Computed values

formula; space group; lab value; method; result
O₉Pb₃TiZr₂; Amm2; -; DFT (r2SCAN); formation energy -2.65 eV per atom
indium monotelluride; P6₃/mmc; InTe (Fm-3m): volume = 29.22 Å³/atom (diffraction); PBEsol+D3; volume 34.8 Å³ per atom